Compound  Space group  Case  experimental value  Theory  Volume [Å³/atom]
monoclinic Ba<sub>2</sub>GeAs<sub>2</sub>  P2<sub>1</sub>/c  -  -  r²SCAN  33.4
tetragonal Nb<sub>4</sub>CrSi<sub>3</sub>  I4/mcm  -  -  r²SCAN  15.3
tetragonal ordered ZnTe<sub>0.25</sub>Se<sub>0.5</sub>S<sub>0.25</sub>  I-42m  -  -  HSE06  23.6
cubic Gd<sub>3</sub>Sb<sub>5</sub>O<sub>12</sub>  I-43m  -  volume = 16.80 Å³/atom (diffraction)  r²SCAN  16.1
triclinic NaCu<sub>7</sub>Ga<sub>8</sub>O<sub>16</sub>  P1  -  -  r²SCAN  12.1
hexagonal AcPt<sub>2</sub>In  P6<sub>3</sub>/mmc  -  -  r²SCAN  23.8
tetragonal SrLaNiO<sub>4</sub>  I4mm  -  -  r²SCAN  12.9
NaTl-type LiZn  Fd-3m  -  volume = 15.14 Å³/atom (diffraction)  r²SCAN  14.2
orthorhombic Pd<sub>4</sub>SnAs  Pnma  -  -  r²SCAN  16.2
wurtzite magnesium selenide  -  -  -  HSE06+D3  25.2
orthorhombic Ba<sub>4</sub>BiInO<sub>8</sub>  Cmmm  -  -  PBEsol  17.0
orthorhombic Zr<sub>3</sub>BiN  Cmcm  -  -  r²SCAN  19.0
tetragonal Zn<sub>2</sub>SiTe<sub>4</sub>  I-42m  -  -  r²SCAN  30.5
cubic ferrous disulfide  -  NSP calculation  FeS2 (Pa-3): volume = 13.24 Å³/atom (diffraction)  r²SCAN  13.1
cubic Ni<sub>2</sub>ZrAl  Fm-3m  -  -  r²SCAN  14.1
Cs2MnCl4F2  I4/mmm  -  -  r2SCAN+U+rVV10  26.3
rhombohedral Lu<sub>3</sub>AlO<sub>6</sub>  R-3  -  -  HSE06  12.4
orthorhombic La<sub>3</sub>SbSe<sub>2</sub>  Immm  -  -  r2SCAN+rVV10  30.4
orthorhombic LaAuTe<sub>2</sub>  Pbcm  -  -  r²SCAN  29.9
DyNi₃As₂  C2/m  -  -  r²SCAN  14.6
LuTe3  Cmcm  -  -  optB86b-vdW  29.1
Tl3GeTe3  P-1  -  -  r²SCAN  35.5
tetragonal Rh<sub>2</sub>ZrGa  I4/mmm  -  -  r²SCAN  15.5
triclinic MgHg<sub>24</sub>Cd<sub>12</sub>Se<sub>36</sub>  P1  NSP calculation  -  r2SCAN+rVV10  28.7
orthorhombic W<sub>2</sub>Ir<sub>3</sub>B<sub>5</sub>  Imm2  -  -  r²SCAN  10.6
Ba3Cd2Sn3  Cmcm  -  -  r²SCAN  34.0
orthorhombic Cu<sub>9</sub>Si  Cmmm  -  -  r²SCAN  11.5
hexagonal Zr<sub>4</sub>AlC<sub>3</sub>  P6<sub>3</sub>/mmc  -  -  r²SCAN  15.3
tetragonal BeAl<sub>2</sub>SiN<sub>4</sub>  I-42m  -  -  r2SCAN+rVV10  9.4
Nb2PdTe6  C2/m  -  -  rev-vdW-DF2  26.9
MgZn3Se4  P-43m  -  -  r2SCAN+rVV10  23.3
Ti2Fe3Si  P63/mmc  -  -  r²SCAN  12.9